Computed values

barium manganite (P6<sub>3</sub>mc) by PBE => formation energy -2.31 eV/atom
M'-yttrium tantalate (P2/c), r2SCAN-optimized structure by r2SCAN with its own U and V => theoretical electronic band gap 5.38 eV [experimental value: optical gap 5.1 eV (at an unstated temperature, from absorption and luminescence, on a powder)]
calcium metavanadate (C2/m) by rev-vdW-DF2 => theoretical minimum direct band gap 2.75 eV
β-GaS (P63/mmc) by revPBE (remark: it relaxed far from the starting structure) => ε<sub>∞</sub> 4.45 [experimental value: electronic permittivity 5.3 (hexagonal, along c)]
potassium triniobate (Cmcm) by revPBE (remark: the highest of several in any direction) => longitudinal optical phonon frequency at the Γ point 953 1/cm
perovskite YTiO<sub>3</sub> (Pnma) by r2SCAN+rVV10 => magnetization M 0.20 μB per atom [experimental value: saturation moment per atom 0.16 μB (orthorhombic GdFeO3-type perovskite, single crystal, magnetometry)]
Cu<sub>3</sub>SbSe<sub>4</sub> (I-42m) by vdW-DF3-opt2 => a 5.684 Å, unit-cell edge length c 11.337 Å [experimental value: a = 5.654 Å]
hausmannite (manganese(II,III) oxide) by HSE06+D3 (remark: D3 may have made this false; without LO-TO splitting) => maximum zone-center phonon frequency (no LO-TO splitting) 687 1/cm [experimental value: highest zone-centre phonon 660 cm⁻¹ (tetragonal spinel, single crystal, 300 K, Raman scattering)]
hexagonal Mn<sub>5</sub>Si<sub>3</sub> (P6<sub>3</sub>/mcm) by optB88-vdW => atomic volume 11.6 Å^3/atom [experimental value: volume 12.38 Å³/atom (diffraction)]
B2 RuGa by PET-OMATPES (a learned potential that was trained on r2SCAN), at its own relaxed structure and not DFT's => formation energy -0.33 eV/atom [experimental value: formation enthalpy -70.8 kJ/mol, or -0.3669 eV/atom (powder, high-temperature direct synthesis calorimetry)]
LiIn (Fd-3m) by r2SCAN+rVV10 => modulus of elasticity in shear (isotropic) 20.8 GPa, Young's modulus of a randomly oriented polycrystal 53.5 GPa, ν<sub>iso</sub> 0.284, second-order elastic constant C<sub>11</sub> 51.7 GPa, second-order elastic constant C<sub>12</sub> 36.2 GPa, second-order elastic constant C<sub>13</sub> 36.2 GPa [experimental value: C11 55.89 GPa (single crystal, 293 K, ultrasonic), C12 41.69 GPa (single crystal, 293 K, ultrasonic)]
aluminum by vdW-DF-cx => P-wave velocity 6.70 km/s, speed of sound (shear) 3.40 km/s, T<sub>D</sub> 446 K [experimental value: longitudinal speed of sound 6.35 km/s (commercial purity 1100-O), transverse speed of sound 3.04 km/s (approximate), Debye temperature 375 K]